DFT results

Formula & Symmetry & System & experimental value & Method & Calculated band-gap energy [eV] \\
\hline
Ag$_{3}$Fe$_{3}$Al$_{2}$O$_{3}$F$_{12}$ & R32 & - & - & DFT (r2SCAN) & 1.04 \\
wurtzite GaSb & - & - & GaSb (P63mc): band gap = 0.84 eV (nanostructure, monochromated valence EELS onset) & r²SCAN+rVV10 & 0.42 \\
zinc-blende GaBi & F-43m & no spin & - & r²SCAN+rVV10 & 0.00 \\
MgAl$_{2}$Se$_{4}$ & P$\bar{3}$m1 & - & - & DFT (r2SCAN) & 1.74 \\
TiGeO$_{2}$ & Pmma & - & - & r²SCAN+U & 0.00 \\
MgGeO$_{2}$(OH)$_{2}$ & P2$_{1}$ & - & - & HSE06+D3 & 5.33 \\
TiTaO$_{3}$F$_{3}$ & R3 & - & - & hybrid DFT (HSE06) & 4.45 \\
Zn2InCrS5 & P3m1 & - & - & r²SCAN+rVV10 & 1.41 \\